Simulation summary

| compound | symmetry | system | functional | remark | result | observed |
|---|---|---|---|---|---|---|
| LuTi$_3$N$_4$ | Pm$\bar{3}$m, cubic | - | PET-OMAD-S (machine-learned potential) | - | B$_0$ 240 GPa | - |
| WCo$_2$Al | P4/mmm, tetragonal | - | r²SCAN | - | formation energy per atom -0.19 eV atom⁻¹ | - |
| alpha-quartz beryllium difluoride | P3$_1$21, trigonal | - | LDA | - | conduction-band effective mass 0.61 m0 | - |
| rock-salt lithium chloride | Fm$\bar{3}$m, cubic | P = 2 GPa | PBEsol | without LO-TO splitting | top zone-centre optical mode 257 cm^-1 | LiCl (Fm-3m): highest zone-centre phonon 201 cm⁻¹ (film, far-infrared transmission) |
| vacancy-ordered double perovskite cesium hexaiodotellurate(IV) | - | - | r²SCAN | - | frequency of the lowest Γ-point optical mode (negative values denote imaginary frequencies) 13.16 cm^-1 | - |
| hexagonal close-packed elemental thallium | - | P = 0.5 GPa | PBEsol | without LO-TO splitting | top zone-centre optical mode 92 cm^-1 | - |
| AlBP$_2$ | R3m, rhombohedral | +1% axial strain in the [11$\bar{2}$0] direction | WC | - | computed direct gap E$_g$,dir 1.347 eV | - |
| hexagonal close-packed titanium | - | (0001) biaxial strain, ε$_∥$ = -3.6%, ε$_⊥$ = 0 | GFN1-xTB (tight binding) | without LO-TO splitting | top zone-centre optical mode 325 cm^-1 | - |
| AgAuI2 | I4/mcm | - | LDA | without LO-TO splitting | top zone-centre optical mode 167 cm^-1 | - |
| β-brass (ZnCu) | - | - | PBE | - | elastic modulus C$_{44}$ 83.28 GPa; direction-averaged ω$_p$ 9.616 eV; bulk resistivity × MFP, directional mean 7.221 10⁻¹⁶ Ω m²; Poisson's ratio ν$_H$ in the Hill approximation 0.367 | C44 82.4 GPa (298 K, adiabatic), Poisson's ratio 0.356 (298 K, adiabatic, Hill average of single-crystal elastic constants, ultrasonic) |
| In$_2$ScN$_3$ | P$\bar{3}$m1, trigonal | constrained to the In$_2$AlN$_3$ lattice | PBE | - | computed direct gap E$_g$,dir 1.480 eV | - |
| ScInN$_2$ | P4/mmm, tetragonal | - | PBE | doubtful | directionally averaged hole effective mass (harmonic mean) 0.528 m0 | - |
| fluorite-type CoSi2 | Fm-3m | - | PET-MAD-S 1.6 (machine-learned potential) | without LO-TO splitting | top zone-centre optical mode 305 cm^-1 | - |
| HfNbSi$_2$ | R$\bar{3}$m, rhombohedral | - | PBEsol | - | bulk resistivity × MFP, directional mean 13.33 10⁻¹⁶ Ω m²; basal-plane ρλ 11.88 10⁻¹⁶ Ω m²; ρ$_{0λ}$ along c 17.66 10⁻¹⁶ Ω m²; Poisson's ratio ν$_H$ in the Hill approximation 0.322; polycrystalline longitudinal sound velocity 5.308 km s⁻¹; polycrystalline transverse sound velocity 2.721 km s⁻¹ | - |
| rock-salt YS | Fm-3m | - | PET-OMat-S (machine-learned potential) | - | shear modulus (VRH average) 27.66 GPa; VRH Young's modulus 75.44 GPa; elastic modulus C$_{11}$ 216.4 GPa; elastic modulus C$_{12}$ 30.32 GPa; elastic modulus C$_{44}$ 8.33 GPa; Poisson's ratio ν$_H$ in the Hill approximation 0.364 | shear modulus 48.88 GPa (NaCl type, polycrystal), Young's modulus 125.5 GPa (single crystal, isotropic average of ultrasonic single-crystal elastic constants), C11 250 GPa, C12 20 GPa, C44 30 GPa, Poisson's ratio 0.284 (single crystal, isotropic average of ultrasonic single-crystal elastic constants) |
| antifluorite Na2Se | Fm-3m | - | PBEsol | doubtful | directionally averaged hole effective mass (harmonic mean) 0.728 m0 | - |